DFT results

| Compound | Symmetry | Case | Functional | Remark | Volume [Å³ per atom] | measured |
|---|---|---|---|---|---|---|
| Cd$_3$HgS$_4$ | Amm2 | -1.5% biaxial strain parallel to (010) | r²SCAN | - | 26.6 | - |
| Hg$_4$ZnSeTe$_4$ | I$\bar{4}$m2 | - | Stillinger-Weber (force field) | - | 31.4 | - |
| Pd$_2$Pt$_7$AuAg | Cm | - | r²SCAN | - | 15.6 | - |
| Pt$_5$IrGe$_3$ | Amm2 | - | PET-OMat-S (machine-learned potential) | - | 15.8 | - |
| Hf$_2$Sn | I4/mcm | - | PET-OMAD-S (machine-learned potential) | - | 21.7 | - |
| AgCu$_4$CoSn$_2$ | Pmm2 | -1% biaxial strain parallel to (010) | GGA-PBEsol | - | 14.2 | - |
| chalcopyrite cadmium germanium arsenide | - | P = 0.5 GPa | SCAN+rVV10 | - | 24.7 | - |
| TaMo7 | P4/mmm | -0.8% uniaxial strain along [110] | SevenNet-0 (machine-learned potential) | - | 16.2 | - |
| Mo$_4$Ru$_6$CoNi | Cm | uniaxial [001] strain of +0.75% | r²SCAN | - | 13.8 | - |
| PbGe$_8$Si$_3$ | P3m1 | - | MACE-MPA-0 (machine-learned potential) | - | 24.0 | - |
| Cu$_2$ZnZrSe$_4$ | Ama2 | - | GGA-PBEsol | - | 20.8 | - |
| Rb$_2$LiAsF$_6$ | Fm$\bar{3}$m | uniaxial [001] strain of -3.6% | r²SCAN | - | 14.5 | - |
| PbGe$_4$Se$_3$Te$_2$ | I4mm | - | MACE-MPA-0 (machine-learned potential) | - | 27.0 | - |
| LaSc3O6 | Imm2 | -1% biaxial strain in the (010) plane | GGA-PBEsol | - | 12.2 | - |
| FeRh$_4$ZnSn$_2$ | P4/mmm | - | rVV10 | not the ground state | 15.7 | - |
| B1 yttrium mononitride | - | -1% biaxial strain parallel to (111) | GGA-PBEsol | - | 14.1 | unstrained YN (Fm-3m): volume = 14.65 Å³/atom (diffraction) |
| Na$_2$PtS$_2$ | Immm | uniaxial [010] strain of +1.6% | PET-OMAD-S+D3(BJ) (machine-learned potential) | - | 18.6 | - |
| Ni6Cu2Sn4BiSb | P1 | - | PET-OMat-S (machine-learned potential) | - | 17.4 | - |
| La$_2$ScInO$_6$ | C2/m | - | HSE | - | 13.6 | - |
| Hf$_3$ZrO$_8$ | P$\bar{4}$2m | - | SevenNet-0 (machine-learned potential) | - | 11.4 | - |
| CoNi4Cu3 | P2/m | +1% biaxial strain in the (001) plane | HSE | doubtful | 12.0 | - |
| strontium stannate | R$\bar{3}$ | - | PET-MAD-S 1.6 (machine-learned potential) | - | 14.7 | SrSnO3 (Pnma): volume = 13.07 Å³/atom (diffraction) |
| MoPd7 | I4/mmm | -0.75% biaxial strain in the (100) plane | PET-MAD-S 1.6 (machine-learned potential) | - | 14.8 | - |
| FeMn$_3$Ni$_3$ | R3m | - | PET-OMat-S (machine-learned potential) | - | 10.7 | - |
| monoclinic wolframite-type copper(II) tungstate | - | - | GGA-PBEsol | not the ground state | 10.7 | CuWO4 (P-1): volume = 11.02 Å³/atom (diffraction) |
| AlInN$_2$ | P3m1 | - | LAK | - | 13.3 | - |
| TiVAs | P$\bar{6}$2m | - | MACE-MPA-0 (machine-learned potential) | - | 14.6 | - |
| Li3AsO4 | P-43n | +1.5% biaxial strain in the (001) plane | GGA-PBEsol | - | 10.5 | - |
| SrCuO$_2$ | Cmcm | P = 20 GPa | r²SCAN | - | 12.2 | - |
| RbUO3Cl | P21/m | - | r²SCAN | - | 21.2 | volume = 20.88 Å³/atom (296 K, diffraction) |
| La3RuGa2Zn3 | P-62m | - | r²SCAN | - | 22.0 | - |
| C2H6Zn | P21/c | at 8 GPa | PET-OMat-S+D3(BJ) (machine-learned potential) | - | 6.9 | - |